CuPt-ordered In<sub>0.5</sub>Ga<sub>0.5</sub>P (pressure: 1.5 GPa) was studied in PBEsol, where its theoretical smallest direct gap equals 0.749 eV. When In0.5Ga0.5P (CuPt-ordered, R3m) at ambient pressure is measured, the band gap is 1.85 eV (298 K, ordered alloy, smallest gap observed).
MgZn2O3 (space group Cmc21) (-1.6% uniaxial strain along [010]) was studied in HSE06@PBE, where its theoretical smallest direct gap equals 3.113 eV. In experiments on MgZn2O3 (alloy, P63mc), the band gap is 3.99 eV (film, optical transmission).
monoclinic tungsten sulfoselenide (WSeS) (space group Cm, no. 8) was studied in GFN1-xTB (tight binding), where its theoretical smallest direct gap equals 1.787 eV. Experimentally, WSeS (alloy, P63/mmc) has an optical gap of 1.77 eV (1 layer, micro-photoluminescence peak).
trigonal W<sub>3</sub>MoS<sub>6</sub>Se<sub>2</sub> (space group P3m1, no. 156) (+1.5% uniaxial deformation along [11-20]) was studied in rSCAN, where its theoretical smallest direct gap equals 1.137 eV.
Within PBE, ZnCdSn2O6 (space group R3) is found to have a theoretical smallest direct gap of 1.215 eV.
trigonal Zn<sub>3</sub>SeTe<sub>2</sub> (space group P3m1, no. 156) (under biaxial strain of -1% in the (0001) plane) was studied in HSE06@PBE, where its theoretical smallest direct gap equals 1.455 eV.
Within PBE0@PBE, tetragonal InPS<sub>4</sub> (space group I-4, no. 82) (+3% axial strain along [001] at fixed cross-section) is found to have a theoretical smallest direct gap of 4.290 eV. As measured, unstrained InPS4 (I-4) has a band gap of 3.44 eV.
monoclinic HfO2 (space group P21/c) (+2.4% biaxial strain in the (001) plane, other dimensions held) was studied in r2SCAN+rVV10, where its theoretical smallest direct gap equals 4.582 eV. When unstrained HfO2 (monoclinic, P21/c) is measured, the smallest direct gap is 5.61 eV (powder, 300 K, diffuse reflectance).
tetragonal mercurous bromide (HgBr) (space group I4/mmm, no. 139) (under +1.12% shear between [110] and [001]) was studied in HSE06@PBE, where its theoretical smallest direct gap equals 3.349 eV.
Within HSE06@PBE, cubic ordered CdTe<sub>0.25</sub>Se<sub>0.75</sub> (space group P-43m, no. 215) is found to have a theoretical smallest direct gap of 1.282 eV.
cubic germanium selenide was studied in HSE06, where its theoretical smallest direct gap equals 0.374 eV. In the lab, GeSe (Pnma) shows a smallest direct gap of 1.15 eV (single crystal, room-temperature absorption).
spinel magnesium gallate (pressure: 6 GPa) was studied in HSE06@PBE, where its theoretical smallest direct gap equals 5.297 eV.
alpha-quartz germanium dioxide was studied in HSEsol, where its theoretical smallest direct gap equals 5.458 eV. In the lab, it shows a band gap of 6.6 eV (hexagonal, quartz type).
Within GFN1-xTB (tight binding), orthorhombic ordered Ge<sub>0.375</sub>Si<sub>0.625</sub> (space group Amm2, no. 38) (remark: doubtful: the gap is so narrow that the bands may be crossed or inverted) is found to have a theoretical smallest direct gap of 0.301 eV.
Within HSE06@PBE, K2NiF4-type barium orthoplumbate is found to have a theoretical smallest direct gap of 2.778 eV.
triclinic HgZnPt<sub>2</sub>F<sub>12</sub> (space group P-1, no. 2) was studied in PBEsol0, where its theoretical smallest direct gap equals 4.500 eV.
trigonal Ge<sub>2</sub>As<sub>2</sub>Te<sub>5</sub> (space group P-3m1, no. 164) (+1.5% axial strain along [11-20] at fixed cross-section) was studied in HSE06@PBE (remark: doubtful: the step to a band edge, which was taken from another method's bands, may not hold here), where its theoretical smallest direct gap equals 0.629 eV.
monoclinic TaNbO<sub>5</sub> (space group Pm, no. 6) (under biaxial strain of +1% in the (010) plane) was studied in HSE06@PBE, where its theoretical smallest direct gap equals 4.472 eV.
Within HSE06@PBE, monoclinic ordered Sn<sub>0.5</sub>Si<sub>0.5</sub>O<sub>2</sub> (space group C2, no. 5) is found to have a theoretical smallest direct gap of 4.840 eV.
CaBaH4 (space group P-6m2) (on the lattice of CaPbH4) was studied in LDA, where its theoretical smallest direct gap equals 1.644 eV.
monoclinic LaY<sub>5</sub>Ta<sub>2</sub>O<sub>14</sub> (space group C2/m, no. 12) was studied in mBJ, where its theoretical smallest direct gap equals 4.678 eV.
KAgO (space group I4/mmm) was studied in HSE06@PBE, where its theoretical smallest direct gap equals 2.966 eV.
Within HSE06@PBE, monoclinic Na<sub>5</sub>LiF<sub>6</sub> (space group C2/m, no. 12) (-0.5% uniaxial deformation along [100]) is found to have a theoretical smallest direct gap of 8.493 eV.
Within PBEsol0, hexagonal lanthanum oxide is found to have a theoretical smallest direct gap of 6.147 eV. Experimentally, La2O3 (C-form, Ia-3) has an optical gap of 5.6 eV (film, onset of strong absorption, UV absorption edge).
Within HSE06@PBE, orthorhombic ordered GaP<sub>0.75</sub>As<sub>0.25</sub> (space group Amm2, no. 38) (+2.25% axial strain along [100] at fixed cross-section) is found to have a theoretical smallest direct gap of 1.944 eV.
cubic tungsten trioxide (-3% uniaxial deformation along [001]) was studied in PBE, where its theoretical smallest direct gap equals 1.659 eV. As measured, unstrained WO3 (P21/c) has a smallest direct gap of 3.5 eV (direct optical gap, photoelectrochemical).
tetragonal ordered Mg<sub>0.5</sub>Zn<sub>0.5</sub>O (space group P4/mmm, no. 123) ((100) plane strained biaxially by -2.25%, remaining dimensions unchanged) was studied in GW (G₀W₀@PBE), where its theoretical smallest direct gap equals 4.598 eV. Measurements on Mg0.5Zn0.5O (alloy, P63mc) find a band gap of 4.5 eV (film).
Within GW (G₀W₀@PBE), HfZrO4 (space group P-4m2) (+4.5% biaxial strain in the (001) plane) is found to have a theoretical smallest direct gap of 4.925 eV.
antiperovskite Sr3PbO (space group Pm-3m) was studied in HSE06 (remark: doubtful: the gap is so narrow that the bands may be crossed or inverted), where its theoretical smallest direct gap equals 0.121 eV.
Within HSE06@PBE, In3AlO6 (space group R3) is found to have a theoretical smallest direct gap of 3.212 eV.
chalcopyrite lithium gallium telluride was studied in r2SCAN, where its theoretical smallest direct gap equals 2.184 eV. Experiment gives it a band gap of 2.41 eV (chalcopyrite, single crystal, 298 K).
AgAuF4 (space group I4/mcm) (-1% biaxial strain in the (001) plane) was studied in r2SCAN, where its theoretical smallest direct gap equals 1.086 eV.